Computed values

PBE0@PBE run on WTe2, freestanding sheet finished: EA = 2.89 eV
TPSS run on MnFe3 [C2/m], +0.75% [100] uniaxial strain finished: average DOS within approximately ±0.2 eV of the Fermi level = 1.631 states/eV per atom, mean Fermi velocity ⟨vF⟩ = 2.916 10⁵ m/s
WC run on ZrSSe, freestanding sheet finished: EA = 5.18 eV
PBEsol run on Ti2PtNiSi2 [P2_1/m], applied [100]–[010] shear of +2.25% finished: mean NN distance = 2.393 Å, distance from platinum to the closest atom in its first coordination shell = 2.420 Å, largest Pt–ligand distance in the first coordination shell = 2.944 Å
LDA run on Cs2PbPBr [Cmmm] (remark: without LO-TO splitting) finished: top zone-centre optical mode = 233 cm-1
HSE06@PBE run on ordered Hf0.5Zr0.5GeO4 [I-4] finished: calculated minimum direct band gap = 6.034 eV
PBEsol run on MgIn2GeO6 [P-6m2] finished: enthalpy of formation = -1.79 eV atom⁻¹
r²SCANh run on ScSi2TaO8 [I-4m2], +1.5% (110) biaxial strain, out-of-plane dimension fixed finished: calculated band-gap energy = 4.88 eV
PBE+D3(BJ) run on NbMo2ReS8 [P-6m2], +0.8% biaxial strain in the (0001) plane finished: cell parameter a = 3.228 Å, length of lattice vector c = 23.68 Å, density = 5.653 g/cm3, mean NN distance = 2.417 Å, distance from sulfur to the closest atom in its first coordination shell = 2.387 Å, largest S–ligand distance in the first coordination shell = 2.449 Å
LDA run on ordered Si0.5Ge0.5 [R-3m], (11-20) plane strained biaxially by -1.5% finished: wavenumber of the lowest-lying optical phonon at the Brillouin zone centre (negative if imaginary) = 73.96 cm-1
r²SCAN0 run on GeSi5 [C2/m], -4.5% uniaxial strain along [010] finished: calculated minimum direct band gap = 1.615 eV
PBEsol run on ordered Sr0.5Ca0.5CuO2 [P4/mmm] finished: average DOS within approximately ±0.2 eV of the Fermi level = 0.177 states/eV per atom
LDA run on CsPbBr3 [Amm2] finished: atomic volume = 36.9 Å^3/atom [measured: CsPbBr3 (Pnma): volume = 39.83 Å³/atom (diffraction)]
r2SCAN run on WGeSi2O8 [P3m1] finished: calculated band-gap energy = 0.00 eV
LDA run on SnPbGe2 [P-4m2] finished: atomic volume = 28.3 Å^3/atom
LDA run on Ga3AlSb4 [R3m] finished: calculated band-gap energy = 0.22 eV
LDA run on ZrCl4 [P2/c], applied [010]–[001] shear of +1.5% finished: E_strain = 0.209 meV per atom, shear stress τ = 0.176 GPa
HSE03 run on wurtzite InP [P63mc], +1% biaxial strain in the (0001) plane finished: calculated band-gap energy = 1.35 eV [measured: InP (P63mc): band gap = 1.42 eV (nanostructure, 300 K, photoluminescence)]
optB88-vdW run on rock-salt ZrN, -2.4% [110] uniaxial strain finished: atomic volume = 12.0 Å^3/atom [measured: unstrained ZrN (Fm-3m): volume = 11.99 Å³/atom (diffraction)]
PBEsol run on PtNiGeSi [Pm] finished: cell parameter a = 5.421 Å, b lattice parameter = 3.498 Å, length of lattice vector c = 5.909 Å, density = 10.51 g/cm3, mean NN distance = 2.354 Å, conventional unit cell angle β = 90.13 deg
PBE run on ZrTi2CoSi4 [Pmm2] (remark: doubtful: it includes the strain energy of another functional's geometry) finished: enthalpy of formation = -0.45 eV atom⁻¹
GLLB-SC run on GeBi3SbTe7 [P3m1], (0001) plane strained biaxially by +2.4% finished: hole eff. mass (directional harmonic avg.) = 0.141 mₑ
MACE-MPA-0 (machine-learned potential) run on Zn2Al5 [C2/m] finished: atomic volume = 16.2 Å^3/atom
PBEsol+D3 run on ordered CdTe0.25Se0.75 [P-43m] finished: wavenumber of the lowest-lying optical phonon at the Brillouin zone centre (negative if imaginary) = 29.88 cm-1
PBEsol run on rock-salt HfC [Fm-3m] finished: compression modulus = 256 GPa [measured: bulk modulus = 242 GPa (B1 NaCl, 298 K)]
r²SCAN+rVV10 run on AuAsP2O7 [C2] finished: average electron effective mass = 1.37 mₑ
PBE run on Hf6Co7Al16 [Fm-3m] finished: magnetic moment per atom = 0.00 Bohr magnetons per atom
PBE run on MnZnPI [Cm], +2.25% (010) biaxial strain, out-of-plane dimension fixed finished: average DOS within approximately ±0.4 eV of the Fermi level = 0.153 states/eV per atom, largest single-site spin moment (m_max) = 3.967 μB, E_strain = 4.128 meV per atom, mean in-plane stress σ∥ (positive = tensile) = 1.152 GPa
PBEsol run on ordered Hf0.5Zr0.5O2 [Pc], (001) plane strained biaxially by +0.8% finished: calculated minimum direct band gap = 4.106 eV
Stillinger-Weber (force field) run on ordered Cd0.4Zn0.6S0.6Te0.4 [R3m], (11-20) plane strained biaxially by -0.5% finished: atomic volume = 24.8 Å^3/atom
optB88-vdW run on Ni3Sn2Sb2 [C2/m], +1% biaxial strain in the (100) plane finished: average DOS within approximately ±0.2 eV of the Fermi level = 0.489 states/eV per atom, E_strain = 1.592 meV per atom, mean in-plane stress σ∥ (positive = tensile) = 1.277 GPa
PBE run on ordered Hf0.5Zr0.5N [P4/mmm] finished: average DOS within approximately ±0.2 eV of the Fermi level = 0.321 states/eV per atom, mean Fermi velocity ⟨vF⟩ = 9.789 10⁵ m/s